Q: What does r²SCAN give for YB6 (Pm-3m)?
A: The formation energy is -0.47 eV per atom.

When Li2H2SeO5 (P21) is measured, the formation enthalpy is -1419 kJ/mol (298.15 K, National Bureau of Standards evaluation of thermochemical measurements).
Task: estimate the PBE+D3(BJ) result for Li2H2SeO5 (P21).
Answer: formation energy -1.38 eV per atom